Calculated properties

WC run on intermetallic Ru5Al3 (P-6m2) finished: electronic density of states near the Fermi level (within about 0.2 eV) = 0.699 states/eV per atom
r2SCAN run on CoPtSe4 (cobalt platinum selenide) (P2/m) finished: electronic density of states near the Fermi level (within about 0.2 eV) = 0.287 states/eV per atom
optB86b-vdW run on Cr8N (Fm-3m) finished: electronic density of states near the Fermi level (within about 0.2 eV) = 1.506 states/eV per atom
BEEF-vdW run on V2Nb2CN3 (Amm2) finished: electronic density of states near the Fermi level (within about 0.2 eV) = 0.533 states/eV per atom
LDA run on Ta2GaC MAX phase (P63/mmc), +2.4% biaxial strain in the (0001) plane finished: electronic density of states near the Fermi level (within about 0.2 eV) = 0.408 states/eV per atom, energy difference ΔE with respect to the unstrained lattice = 15.63 meV per atom, average in-plane stress (tensile positive) = 7.001 GPa
r²SCAN+rVV10 run on intermetallic IrPt5Ni3 (P31m) finished: electronic density of states near the Fermi level (within about 0.2 eV) = 0.713 states/eV per atom, electron spin polarization in an energy window around EF = -27.98 %, highest spin moment of any atom = 1.127 μB
r2SCAN run on Sn2Si3C4Ge (I-4m2) finished: electronic density of states near the Fermi level (within about 0.2 eV) = 0.114 states/eV per atom
OFR2 run on HfNb2N (hafnium niobium nitride) (P4/nmm), +1% (001) biaxial strain (remark: doubtful: the average over energy may be far from the value at the Fermi level itself, and can even change the other way) finished: electronic density of states near the Fermi level (within about 0.2 eV) = 0.738 states/eV per atom
r²SCAN+rVV10 run on intermetallic Nb2Ru (I4/mcm), with the lattice vectors of Nb2Fe finished: electronic density of states near the Fermi level (within about 0.2 eV) = 0.940 states/eV per atom
PBEsol run on intermetallic In2Ga (C2/m) finished: electronic density of states near the Fermi level (within about 0.2 eV) = 0.416 states/eV per atom
PBEsol run on Zr2Ti2BiSb (zirconium titanium bismuth antimonide) (I4mm) finished: electronic density of states near the Fermi level (within about 0.2 eV) = 0.651 states/eV per atom, VRH shear modulus G = 41.92 GPa, E_VRH = 112.6 GPa, elastic stiffness constant C11 = 157.2 GPa, elastic stiffness constant C12 = 99.89 GPa, elastic stiffness constant C13 = 93.98 GPa
AM05 run on Co2AlSi2 (cobalt aluminum silicide) (P-3m1) finished: electronic density of states near the Fermi level (within about 0.2 eV) = 0.292 states/eV per atom
PBEsol run on SrMgSi4 (strontium magnesium silicide) (P6/mmm) finished: electronic density of states near the Fermi level (within about 0.2 eV) = 0.463 states/eV per atom, ħω_p (directional average) = 6.504 eV, unscreened plasma energy in the basal plane = 7.308 eV, ħω_p,c = 4.485 eV, (ρλ)_avg over directions = 10.27 10⁻¹⁶ Ω m², ρλ figure of merit for basal-plane transport = 8.400 10⁻¹⁶ Ω m²
HSE06 run on intermetallic BaZnGa2Al (I-4m2), +2% [001] uniaxial strain, lateral dimensions fixed finished: electronic density of states near the Fermi level (within about 0.2 eV) = 0.267 states/eV per atom, energy difference ΔE with respect to the unstrained lattice = 2.509 meV per atom, uniaxial tensile stress (negative in compression) = 1.732 GPa
HSE06 run on intermetallic Zr5Al (Cmmm), with the lattice vectors of Zr5In (remark: doubtful: the average over energy may be far from the value at the Fermi level itself, and can even change the other way) finished: electronic density of states near the Fermi level (within about 0.2 eV) = 0.895 states/eV per atom
PBEsol+D3 run on In3Sn2 (P-3m1) finished: electronic density of states near the Fermi level (within about 0.2 eV) = 0.488 states/eV per atom
revTPSS run on W3S2Se4 (P3m1), with the lattice vectors of Pt3S2Se4 finished: electronic density of states near the Fermi level (within about 0.2 eV) = 0.554 states/eV per atom
mBEEF run on ZrSn2CuN (zirconium tin copper nitride) (P4/mmm) (remark: doubtful) finished: electronic density of states near the Fermi level (within about 0.2 eV) = 0.433 states/eV per atom
r2SCAN run on ZrFeNiSi2 (I-4m2) finished: electronic density of states near the Fermi level (within about 0.2 eV) = 0.497 states/eV per atom
PBEsol run on intermetallic YCu2Ga3 (P6/mmm) finished: electronic density of states near the Fermi level (within about 0.2 eV) = 0.274 states/eV per atom, VRH shear modulus G = 54.57 GPa, E_VRH = 139.4 GPa, elastic stiffness constant C11 = 160.5 GPa, elastic stiffness constant C12 = 73.31 GPa, elastic stiffness constant C13 = 68.91 GPa
PBEsol+SOC run on AgMnSe2 (silver manganese selenide) (I-42d) (remark: not the ground state) finished: electronic density of states near the Fermi level (within about 0.2 eV) = 0.900 states/eV per atom, highest spin moment of any atom = 3.691 μB, largest magnitude of the atomic orbital moment μL = 0.028 μB
r²SCAN+rVV10 run on manganese aluminum boride MAB phase, uniaxial [100] strain of -1% finished: electronic density of states near the Fermi level (within about 0.2 eV) = 0.314 states/eV per atom, electron spin polarization in an energy window around EF = 68.32 %, highest spin moment of any atom = 0.535 μB, energy difference ΔE with respect to the unstrained lattice = 1.074 meV per atom, uniaxial tensile stress (negative in compression) = -3.892 GPa; vs measured: unstrained Mn2AlB2 (Cmmm): ordered moment 0.71 μB (for Mn, 1.6 K, neutron powder diffraction)
PBEsol run on Zr3AlC (Pm-3m) finished: electronic density of states near the Fermi level (within about 0.2 eV) = 0.451 states/eV per atom, VRH shear modulus G = 85.42 GPa, E_VRH = 214.2 GPa, elastic stiffness constant C11 = 297.9 GPa, elastic stiffness constant C12 = 68.70 GPa, elastic stiffness constant C44 = 70.07 GPa
mTASK run on intermetallic MoRuNi2 (Pmm2) finished: electronic density of states near the Fermi level (within about 0.2 eV) = 0.869 states/eV per atom, ⟨vF⟩ = 2.996 10⁵ m/s